First-principles data

| compound | space group | system | method | result | experiment |
|---|---|---|---|---|---|
| orthorhombic InGa$_{2}$As$_{3}$ | Imm2 | +1% equibiaxial strain in (010) | PBEsol | maximum first-shell As–neighbour separation r$_{max}$ 2.640 Å; strain along the (010) plane normal -0.585 % | - |
| rhombohedral PtCoO$_{2}$ | R$\bar{3}$m | under uniaxial strain of +3% in the [0001] direction | r²SCAN | calculated E$_{g}$ 0.00 eV | unstrained PtCoO2 (delafossite 3R, R-3m): band gap = 0 eV (metallic, no gap) |
| orthorhombic Nb$_{6}$AsP$_{5}$ | Imm2 | under uniaxial strain of +1.6% in the [010] direction | PBEsol | calculated E$_{g}$ 0.00 eV | - |
| monoclinic Au$_{5}$Cu$_{3}$Sn$_{8}$ | P2/m | under uniaxial strain of -1% in the [001] direction | vdW-DF2 | density of states within about 0.4 eV of the Fermi energy 0.452 states/eV per atom | - |
| orthorhombic In$_{2}$PAs | Pmn2$_{1}$ | - | GFN1-xTB (tight binding) | G$_{Hill}$ 18.77 GPa; VRH Young's modulus 50.95 GPa; Poisson's ratio from the Hill-averaged bulk and shear moduli 0.357; empirically estimated Vickers hardness 2.834 GPa; longitudinal sound speed in the polycrystalline material 4.068 km s⁻¹; transverse wave speed c$_{T}$ in a polycrystalline solid 1.917 km s⁻¹ | - |
| Cu2ClBr | P3m1 | -0.8% biaxial strain in the (0001) plane | GFN1-xTB (tight binding) | calculated E$_{g}$ 1.82 eV | - |
| trigonal Mo$_{2}$Se$_{3}$Te | P3m1 | -1.5% equibiaxial strain in (0001) | r²SCAN | calculated minimum direct band gap 1.333 eV | Mo2Se3Te (alloy, P63/mmc): optical gap = 1.42 eV (1 layer, photoluminescence peak) |
| CuPt-ordered Ga$_{2}$PAs | - | - | PBE | G$_{Hill}$ 45.68 GPa; VRH Young's modulus 112.0 GPa; elastic tensor component C$_{11}$ 136.4 GPa; elastic tensor component C$_{12}$ 38.10 GPa; elastic tensor component C$_{13}$ 29.93 GPa | - |
| rhombohedral K$_{2}$ClBr | R$\bar{3}$m | +1% equibiaxial strain in (0001) | r²SCAN | calculated E$_{g}$ 5.21 eV | - |
| trigonal Ba$_{2}$SrZr$_{2}$SnO$_{9}$ | P3m1 | +1% equibiaxial strain in (0001) | PBE0@PBE | calculated minimum direct band gap 6.617 eV | - |
| Sc2GaAlO6 | R3 | - | GW (G0W0@PBE) | calculated minimum direct band gap 6.724 eV | - |
| fluorite CaF$_{2}$ | - | under uniaxial strain of -1.5% in the [110] direction | PBE | strain energy 0.918 meV atom⁻¹; uniaxial stress (tension positive) -1.352 GPa | - |
| trigonal HfMoN$_{2}$ | P$\bar{3}$m1 | - | PBE | enthalpy of formation -0.80 eV atom⁻¹ | - |
| trigonal Hf$_{3}$TiAl$_{2}$C$_{2}$ | P$\bar{3}$m1 | +0.75% equibiaxial strain in (0001) | r²SCAN | V/N 16.1 A^3/atom | - |
| BiOI | - | free-standing 2D crystal, uniaxially strained by +1% along a shortest lattice vector | PBE | IP 6.21 eV | - |
| cubic SnS$_{2}$ | Fd$\bar{3}$m | - | PBEsol | a 10.35 Å; crystal density 4.377 g/cc; mean distance to the closest neighbouring atom 2.572 Å | SnS2 (hexagonal, P-3m1): density = 4.5 g/cm³ |
| monoclinic CuGaW$_{2}$O$_{8}$ | P2 | +3% (001) biaxial strain, out-of-plane dimension fixed | PBEsol | average in-plane stress (σ$_{xx}$ + σ$_{yy}$)/2 (tensile > 0) 8.960 GPa | - |
| cubic CuAlCr$_{4}$S$_{8}$ | F$\bar{4}$3m | under uniaxial strain of +1% in the [111] direction | PBE | maximum local spin moment 2.906 μ_B; strain energy 0.622 meV atom⁻¹; uniaxial stress (tension positive) 1.232 GPa | unstrained CuAlCr4S8 (F-43m): ordered moment = 2.2 μB (for Cr, 2 K, powder neutron diffraction) |
| BaSrHfTiO6 | Pmmm | +0.75% uniaxial strain along [001] | PBE | strain energy 0.552 meV atom⁻¹; uniaxial stress (tension positive) 1.889 GPa | - |
| rhombohedral Ba$_{2}$LaTaO$_{6}$ | R$\bar{3}$ | +1% equibiaxial strain in (0001) | PBEsol | V/N 16.2 A^3/atom | - |
| Pd3Ni3GeSi2 | P-6 | +0.8% biaxial strain in the (0001) plane | PET-OMat-S (machine-learned potential) | V/N 13.1 A^3/atom | - |
| MgZnO2 | P4mm | -0.75% uniaxial strain along [001] | PBEsol | lowest zone-centre optic mode frequency (negative when imaginary) 98.63 1/cm; mean electronic dielectric constant ε$_{∞}$ 4.193; static refractive index n(0) averaged over directions 2.048; birefringence n$_{∥}$ − n$_{⊥}$ relative to the optic axis -0.037 | - |
| rhombohedral Fe$_{4}$CSi$_{3}$ | R3 | - | MACE-MPA-0 (machine-learned potential) | G$_{Hill}$ 80.69 GPa; VRH Young's modulus 208.2 GPa; elastic tensor component C$_{11}$ 277.2 GPa; elastic tensor component C$_{12}$ 100.9 GPa; elastic tensor component C$_{13}$ 96.88 GPa; elastic tensor component C$_{33}$ 352.2 GPa | - |
| PbCdS2 | P3m1 | on the lattice of PbCdSe2 | rSCAN | calculated E$_{g}$ 1.62 eV | - |